Computed values

Within optB88-vdW, tetragonal Ga1 Ni1 Pt2 (space group P4/mmm) (shear strain of +6.75% between the [001] and [100] directions) is found to have a net spin moment of 0.12 μ_B/atom.
hexagonal ZnTe (space group P63mc) (shear strain of +2.25% between the [0001] and [1-100] directions) was studied in HSE06, where its theoretical band gap equals 2.25 eV. Experimentally, ZnTe (P63mc) has a band gap of 2.3 eV (nanostructure, micro-photoluminescence of single nanowires at room temperature).